DFT results

At the hybrid DFT (HSE06) level, La₆GeTe₅ (C2/m) shows an average DOS within approximately ±0.4 eV of the Fermi level of 0.436 states/eV per atom. At the DFT (r2SCAN) level, the (11-20) surface of Al₂Cu₃NiHf₂ (P3m1) (4.1 Å thick layer) shows a surface formation energy of 1.99 J/m2. According to r²SCAN+SOC, the point defect W_Zr (site 1 of 2) in NbZr₂Hf₂N₅ (C2) (1/6 substitution) has an average DOS within approximately ±0.4 eV of the Fermi level of 0.307 states/eV per atom. According to DFT (PBEsol), Ca substituting for Sc in KScTi2O6 (C2/c) (1 in 4) has a total magnetic moment per cell of 1 μB and a maximum local spin moment of 0.364 μB. According to DFT (PBEsol), the (101) surface of Mg2Sc2Ir4B (I4/mmm) (4.7 Å film) has an average DOS within approximately ±0.2 eV of the Fermi level of 0.596 states/eV per atom. According to rev-vdW-DF2, an ultrathin sheet of LaHBr₂ (P6₃/mmc) (1L) has an electron affinity χ of 3.48 eV. At the mBEEF level, the (11-20) surface of TlPbRbBr₆ (P312) (3.8 Å thick layer) shows an IP of 7.06 eV. According to DFT (PBEsol), Sn₂Se₃ (R-3c) has an a-axis lattice constant of 6.978 angstrom, a unit-cell parameter c of 19.49 angstrom, a density ρ of 5.751 g/cm3, a mean distance to the closest neighbouring atom of 2.778 angstrom and a smallest interatomic separation of 2.778 angstrom. According to hybrid DFT (HSE06), the point defect Se_Zn in ilmenite-type TiZnO₃ (R-3) (1/8 substitution) (remark: doubtful) has a calculated largest spacing between adjacent energy levels near the Fermi level of 2.518 eV. In experiments on undoped TiZnO3 (R-3), the band gap is 3.1 eV. At the rev-vdW-DF2 level, ZrGe₃S₂Se₆ (P1) shows a density ρ of 5.068 g/cm3, a mean distance to the closest neighbouring atom of 2.489 angstrom, an a-axis lattice constant of 6.224 angstrom, a lattice parameter b of 7.323 angstrom, a unit-cell parameter c of 7.326 angstrom and an avg. distance from Zr to its 6 NNs of 2.653 angstrom. According to DFT (PBEsol), Sb substituting for Te (site 5 of 5) in Sn4Ge2STe5 (P3m1) (1 in 20) has a calculated occupied-unoccupied gap of 0.000 eV. At the DFT (r2SCAN) level, the point defect Ge_Ni in trirutile-type Ta₂NiO₆ (1/4 substitution) shows a calculated largest spacing between adjacent energy levels near the Fermi level of 0.840 eV and a calculated occupied-unoccupied gap of 0.782 eV. According to r²SCAN+SOC, the point defect Na_Hf (site 2 of 2) in WZr₂Hf₂C₅ (R3m) (1/6 substitution) has an average DOS within approximately ±0.4 eV of the Fermi level of 0.325 states/eV per atom. At the HSEsol level, Al₂PtCo (P2₁) shows a magnetic moment of 0.27 μ_B/atom. At the DFT (PBEsol) level, the (0 0 1) surface of Gd₂SCl₄ (C2/c) (3.4 Å thick layer) shows an electron affinity χ of 4.54 eV. At the DFT (PBEsol) level, the point defect Mo_V in VSiSb (P4/nmm) (1/8 substitution) shows a substitution energy E_sub of 0.29 eV. According to r²SCAN+rVV10, the point defect Y_Mo (q = 0) in Chevrel-phase Mo₆YS₈ (R-3) (30 atoms/cell) (remark: doubtful: the average over energy may be far from the value at the Fermi level itself, and can even change the other way) has an average DOS within approximately ±0.4 eV of the Fermi level of 0.223 states/eV per atom. At the DFT (PBEsol) level, Ag substituting for Ca in BaCa2MgSi2O8 (P-3) (1 in 6) shows a substitution energy E_sub of 7.65 eV. At the DFT (LDA) level, the (1 0 0) surface of Sc₅AsTe₅ (C2/m) (12.0 Å thick layer) shows a calculated bandgap of 0.00 eV. At the r²SCAN+D3(BJ) level, Zn₅Rh₂La (Immm) shows an average DOS within approximately ±0.2 eV of the Fermi level of 0.416 states/eV per atom. According to hybrid DFT (HSE06), Li substituting for Cu in T′-La2CuO4 (I4/mmm) (1 in 5) has an average DOS within approximately ±0.4 eV of the Fermi level of 0.083 states/eV per atom. According to DFT (LDA), Ta₂Nb₃V₂C₇ (R3m) has an average DOS within approximately ±0.4 eV of the Fermi level of 0.431 states/eV per atom. At the DFT (r2SCAN) level, Cu₃ZrHf (Cmcm) shows a V/N of 15.9 Å3/atom. According to DFT (PBEsol), InPd (C2/m) has a formation energy of -0.53 eV per atom. As measured, InPd (Pm-3m) has a formation enthalpy of -122.8 kJ/mol (powder, 320 K, liquid-tin solution calorimetry). According to BLYP, a (001) slab of Al₂Ni₂Co (roughly 7 angstroms thick, using the ordered phase's crystallographic axes, outermost nickel atoms replaced by silver) has an electron work function of 4.07 eV. At the vdW-DF2 level, an ultrathin sheet of GaRhSe₃ shows an electron affinity χ of 4.76 eV. At the HSE12s level, Zn₃MgO₄ (Cmcm) shows a calculated lowest direct bandgap of 3.622 eV. Experiment gives Mg0.25Zn0.75O (alloy, wurtzite, P63mc) a band gap of 3.8 eV (film, 300 K, optical absorption). According to LDA+U, the point defect Ir_Mo (site 2 of 2) in α-MoNiO₄ (1/4 substitution) (remark: doubtful: the moment doesn't fit the electron count, so bands are partly filled on this k-mesh) has a calculated largest spacing between adjacent energy levels near the Fermi level of 0.873 eV and a calculated occupied-unoccupied gap of 0.000 eV. Experiment gives undoped MoNiO4 (monoclinic alpha-MoNiO4, C2/m) a band gap of 2.35 eV (powder, UV-Vis absorption). At the HSEsol level, the (1 0 0) surface of VO₂ (Cmcm) (8.4 Å thick layer) shows a maximum local spin moment of 1.585 μB. At the hybrid DFT (HSE06) level, the point defect Oᵢ (q = 0) in Cu₄La₃P₄ (Immm) (33 atoms/cell) shows an average DOS within approximately ±0.4 eV of the Fermi level of 0.240 states/eV per atom. According to HSE06+D3(BJ), the point defect Se_S (q = 0) (site 3 of 4) in SnSSe (P3m1) (36 atoms/cell) has a calculated largest spacing between adjacent energy levels near the Fermi level of 1.193 eV and a calculated occupied-unoccupied gap of 1.193 eV. Experiment gives SnSSe (alloy, P-3m1) a band gap of 1.59 eV (nanostructure, diffuse reflectance). According to DFT (LDA), the (11-20) surface of Mg5Zn (P-6m2) (4.7 Å film) has an electron work function of 3.08 eV.